| crystal | symmetry | system | functional | remark | result | experimental value |
|---|---|---|---|---|---|---|
| BIBO (B3BiO6) | - | on the r2SCAN structure | r2SCAN with independent particles and HSE06's gap, where absorption reaches 1 per μm | by direct transitions alone, 0.57 eV above the indirect gap | theoretical optical (excitonic) gap 5.85 eV | band gap 4.55 eV (single crystal) |
| B20 MnSi | #198 | - | LAK | - | spin moment at the Mn site 2.46 μ_B | ordered moment 0.4 μB (B20, for Mn, approximate, helical ordered state) |